compound, symmetry, case, method, remark, result, experiment
SnSb3, R-3m, "(0001) surface, 11.0 Å film", DFT (PBEsol), doubtful, average DOS within approximately ±0.2 eV of the Fermi level 0.382 states/eV per atom, -
La₅P₄As, -, "slab cut parallel to the (001) plane, about 11 Å thick ({110} on the underlying cubic axes), with Sc for the outermost La", hybrid DFT (HSE06), -, vacuum work function 4.53 eV, -
Mg3PdGa2Al3, P-62m, "(10-10) surface, 5.9 Å film", DFT (r2SCAN), -, average DOS within approximately ±0.2 eV of the Fermi level 0.413 states/eV per atom, -
GaAl7N8, Amm2, "neutral N vacancy (site 1 of 6), 48-atom cell, from the pure elements", r²SCAN+D3(BJ)-ATM, -, formation energy 5.02 eV, -
LaZrNbN₃, P2₁/m, -, DFT (PBEsol), -, lowest q = 0 optical phonon frequency ν_opt (minus sign if imaginary) 120.2 cm-1, -
Ag2Al, P21/m, "(010) surface, 10.4 Å film", TM, doubtful: it includes the strain energy of another functional's geometry, specific surface energy 1.37 J/m2, -
Bi₂O₂BrI, P4mm, "two-dimensional crystal, 1 layer", DFT (LDA), doubtful, E_vac − E_VBM 6.45 eV, -
In₂Ga₂BAs₅, Cm, "Ge atom occupying an As lattice site (site 2 of 5), 1 in 15", vdW-DF3-opt1, -, theoretical E_LUMO − E_HOMO 0.000 eV, -
Cs₂Hg₃Ge₂S₈, P1̄, "(110) surface, 8.0 Å film", DFT (PBEsol), -, E_vac − E_VBM 5.68 eV, -
NbMo₅, C2/m, "neutral Mo on the Nb site, 36-atom cell, Nb-rich", DFT (r2SCAN), doubtful, formation energy 0.30 eV, -
VMn5Ga4, P4/mmm, "(110) surface, 6.0 Å film", DFT (r2SCAN), doubtful, net magnetic moment μ 1.42 Bohr magnetons per atom, -
YCu₃P₂, C2/m, -, DFT (PBEsol), -, compression modulus 107 GPa, -
C11b Cr₂Al, -, "Be atom occupying an Al lattice site, 11.1% Be", DFT (LDA), -, average DOS within approximately ±0.4 eV of the Fermi level 0.756 states/eV per atom, -
WMoGe₄, Cmmm, "(010) surface, 12.3 Å film", DFT (LDA), -, average DOS within approximately ±0.2 eV of the Fermi level 0.676 states/eV per atom, -
Na4CdHgSn2Se8, P-42m, -, DFT (LDA), doubtful: it includes the strain energy of another functional's geometry, "E_mix (ref. Na₂HgSnSe₄ and Na₂CdSnSe₄, both I4̄2m) 0.138 meV/atom", -
Cu6Zn, R-3, "Li substituting for Zn, 1 in 4", DFT (r2SCAN), -, average DOS within approximately ±0.4 eV of the Fermi level 0.290 states/eV per atom, -
NaLiTi₂Ir₂Sn₂, P4̄m2, -, MACE-MPA-0 (machine-learned potential), -, "E_mix (ref. LiTiIrSn and NaTiIrSn, both F4̄3m) 8.601 meV/atom", -
YNi₂In, P6₃/mmc, "neutral Y on the In site, 32-atom cell, from the pure elements", hybrid DFT (HSE06), doubtful: it includes the strain energy of another functional's geometry, formation energy 0.66 eV, -
Y3PdAg2, P-3m1, -, DFT (PBEsol), -, average DOS within approximately ±0.2 eV of the Fermi level 0.666 states/eV per atom; G_VRH 30.32 GPa; Young's modulus (Voigt–Reuss–Hill average) 81.13 GPa; elastic stiffness coefficient c11 125.5 GPa; elastic stiffness coefficient c12 66.17 GPa; elastic stiffness coefficient c13 58.87 GPa, -
Ta₂W₃S₅Se₅, Cm, "neutral S on the Se site (site 1 of 5), 30-atom cell, from the pure elements", optB88-vdW, doubtful: it includes the strain energy of another functional's geometry, formation energy -0.79 eV, -
Pd₆Au₄MgAl, Amm2, -, DFT (r2SCAN), -, "average DOS within approximately ±0.4 eV of the Fermi level 0.304 states/eV per atom; E_mix (ref. Pd₃Au₂Al and Pd₃Au₂Mg, both Cmmm) -3.966 meV/atom", -
PtPd5Cu6, C2/m, "Au substituting for Cu (next to 6 Pd and 2 Pt), 1 in 18", hybrid DFT (HSE06), -, average DOS within approximately ±0.4 eV of the Fermi level 0.512 states/eV per atom, -
SiGe, Fmmm, "(110) surface, 12.7 Å film, hydrogen-capped", hybrid DFT (HSE06), -, EA 3.55 eV, -
Hf3RhPd2Al3, P-62m, -, DFT (r2SCAN), -, average volume per atom 17.2 Å3/atom, -
CoPdCuSn, P3m1, "(11-20) surface, 3.9 Å film", DFT (PBEsol), -, specific surface energy 1.31 J/m2, -
SnGe, Cm, -, r²SCAN+SOC, -, average DOS within approximately ±0.4 eV of the Fermi level 0.108 states/eV per atom, -
SnGeSSe₃, Cm, "two-dimensional crystal, 2 layers", vdW-DF2, doubtful: the gap is so narrow that the bands may be crossed or inverted, theoretical electronic band gap 0.11 eV, -
La₂PoH₄, R3̄m, -, DFT (r2SCAN), -, unit cell dimension a 4.146 Å; lattice parameter c 24.35 Å, -
Ni2CuAl2, R3m, -, EAM (force field), doubtful: it relaxed to a cell whose proportions differ from the given one's by over 8%; without LO-TO splitting, highest phonon wavenumber at q = 0 (without LO–TO splitting) 282 cm-1, -
Ba2Pd4Sn3Bi, C222, "Sb substituting for Sn (5-fold site), 1 in 9", DFT (PBEsol), -, average DOS within approximately ±0.4 eV of the Fermi level 0.534 states/eV per atom, -
demicheleite-(Cl) (BiSCl), -, "Pb atom occupying a Bi lattice site, 1 in 8", rev-vdW-DF2, -, theoretical largest spacing between adjacent energy levels near the Fermi level 1.668 eV; theoretical E_LUMO − E_HOMO 0.000 eV, undoped BiSCl (Pnma): band gap = 1.89 eV (experimental value quoted from Springer Materials)
Mo₂RhNi, Pmmm, "(110) surface, 4.4 Å film", HISS, -, theoretical electronic band gap 0.00 eV, -